{"formula": "Cu2AlBSe4", "sg": "I-4", "case": "+3% uniaxial strain along [001]", "xc": "PBEsol", "lowest optical phonon at the zone centre (negative if imaginary) [cm⁻¹]": 69.06}
{"formula": "Cs2SiCl4Br2", "sg": "I4/mmm", "xc": "MS-PBEl", "mean electron mass [electron masses]": 0.78}
{"formula": "YAuCu", "sg": "I4mm", "xc": "PBEsol", "density of states within about 0.2 eV of the Fermi level [states/eV per atom]": 0.381, "mean Fermi velocity [10⁵ m/s]": 6.101, "shear modulus (Hill average) [GPa]": 30.92, "Young's modulus (Hill average) [GPa]": 84.38, "elastic constant C11 [GPa]": 124.1, "elastic constant C12 [GPa]": 80.89}
{"formula": "Sc2In2GaN5", "sg": "R3m", "xc": "r²SCAN", "density [g/cm³]": 6.644, "mean distance to the nearest neighbour [Å]": 2.236, "lattice constant a [Å]": 3.207, "lattice constant c [Å]": 38.66, "mean distance from the Ga site to its 6 nearest neighbours [Å]": 2.190}
{"formula": "Hf2ZrSeS5", "sg": "Cm", "xc": "vdW-DF2", "remark": "doubtful: it includes the strain energy of another functional's geometry", "energy of mixing from Hf2ZrS6 and Hf2ZrSe6 in the Cm structure [meV/atom]": 0.719}
{"formula": "rock-salt SrO", "sg": "Fm-3m", "measured": "volume 17.19 Å³/atom (298 K, diffraction)", "xc": "AFQMC", "volume [Å³ per atom]": 17}
{"formula": "Al2HfO5", "sg": "C2/c", "xc": "r²SCAN", "volume [Å³ per atom]": 10}
{"formula": "Pb2SnSTeSe", "sg": "Imm2", "xc": "HSE06", "energy of formation [eV per atom]": -0.4}
{"formula": "SnSTe", "sg": "C2/m", "case": "biaxially strained by +1.6% in the (100) plane", "xc": "rev-vdW-DF2", "density of states within about 0.2 eV of the Fermi level [states/eV per atom]": 0.356, "energy relative to the unstrained cell [meV/atom]": 3.561, "mean in-plane stress, positive in tension [GPa]": 1.079}
{"formula": "FrRuCl4F2", "sg": "P-1", "xc": "PBEsol", "remark": "not the ground state", "transverse speed of sound in a polycrystal [km/s]": 0.890, "elastic Debye temperature [K]": 100.3}
{"formula": "Mg2CdZnTe4", "sg": "I-4", "xc": "LDA", "hole mass (harmonic mean over directions) [m_e]": 0.263}
{"formula": "MoIr2", "sg": "Cmcm", "xc": "PBEsol", "lowest optical phonon at the zone centre (negative if imaginary) [cm⁻¹]": 101.3}
{"formula": "MgCN2", "sg": "R-3m", "case": "pressurized to 4 GPa", "xc": "r²SCAN", "volume [Å³ per atom]": 10}
{"formula": "TiWO5", "sg": "Amm2", "xc": "HSE06", "energy of formation [eV per atom]": -2.5}
{"formula": "Mg2Cd3Se5", "sg": "R-3m", "xc": "HSE06", "calculated band gap [eV]": 1.1}
{"formula": "Y2AuCu3", "sg": "P4mm", "xc": "HSE06", "density of states within about 0.2 eV of the Fermi level [states/eV per atom]": 0.265}
{"formula": "SnCd5S2Te4", "sg": "Cm", "xc": "r²SCAN", "density of states within about 0.4 eV of the Fermi level [states/eV per atom]": 0.122}
{"formula": "Nb3Fe", "sg": "Fm-3m", "case": "constrained to the Nb3Ru lattice", "xc": "r²SCAN", "remark": "without LO-TO splitting", "top optical phonon [cm⁻¹]": 224}
{"formula": "TaNi2Cu", "sg": "I-4m2", "case": "constrained to the ZrNi2Cu lattice", "xc": "PBEsol", "density of states within about 0.2 eV of the Fermi level [states/eV per atom]": 0.961, "mean Fermi velocity [10⁵ m/s]": 1.938, "largest spin moment on one atom [μB]": 0.000, "Drude plasma energy (mean over directions) [eV]": 3.736, "Drude plasma energy (in the basal plane) [eV]": 4.411, "resistivity times mean free path, ρλ (mean over directions) [10⁻¹⁶ Ω m²]": 10.43}
{"formula": "Hf2Ti2C3", "sg": "I4/mmm", "xc": "BEEF-vdW", "remark": "doubtful: it includes the strain energy of another functional's geometry", "energy of formation [eV per atom]": -0.8}
{"formula": "Mg3Sb2", "sg": "P-3m1", "case": "+1.5% uniaxial strain along [0001]", "measured": "unstrained Mg3Sb2 (P-3m1): thermal conductivity 2.08 W/(m K) (295 K), thermal conductivity 1.55 W/(m K) (single crystal, in the basal plane, steady state below 300 K)", "xc": "PBEsol", "lowest optical phonon at the zone centre (negative if imaginary) [cm⁻¹]": 74.52, "mean lattice thermal conductivity at 300 K [W/(m K)]": 1.574, "lattice thermal conductivity across the c axis at 300 K [W/(m K)]": 1.476, "mean lattice thermal conductivity at 300 K with a single isotope of each element [W/(m K)]": 1.581}
{"formula": "RbBrF6", "sg": "R-3m", "case": "+3% biaxial strain in (10-10), no Poisson relaxation", "xc": "HSE06", "calculated band gap [eV]": 5.4}
{"formula": "MnCo5Ni2", "sg": "I4/mmm", "xc": "PBEsol", "net moment [μB per atom]": 1.4}
{"formula": "GeSi2", "sg": "Fddd", "xc": "PBEsol", "density of states within about 0.2 eV of the Fermi level [states/eV per atom]": 0.444}
{"formula": "TaRu3", "sg": "I4/mmm", "xc": "PBEsol", "resistivity times mean free path, ρλ (in the basal plane) [10⁻¹⁶ Ω m²]": 5.814, "resistivity times mean free path, ρλ (along c) [10⁻¹⁶ Ω m²]": 5.667}
{"formula": "ZnPbAs2", "sg": "I-42d", "case": "pressurized to 2 GPa", "xc": "r²SCAN", "lowest optical phonon at the zone centre (negative if imaginary) [cm⁻¹]": 47.08}
{"formula": "SrCa2N2", "sg": "P-3m1", "xc": "r²SCAN", "volume [Å³ per atom]": 18}
{"formula": "CdSnS2", "sg": "P4/mmm", "xc": "PBEsol", "density of states within about 0.2 eV of the Fermi level [states/eV per atom]": 0.192, "mean Fermi velocity [10⁵ m/s]": 6.625}
{"formula": "YCoP2", "sg": "I-4m2", "xc": "PET-OMat-S (machine-learned potential)", "energy of formation [eV per atom]": -1.0}
{"formula": "WTi2C3", "sg": "Cm", "xc": "PBEsol", "energy of formation [eV per atom]": -0.2}
{"formula": "ScSbO4", "sg": "P2_1/c", "xc": "PBEsol", "static permittivity": 16}
{"formula": "Cu8SF6", "sg": "R-3", "xc": "PET-MAD-S 1.6 (machine-learned potential)", "volume [Å³ per atom]": 13}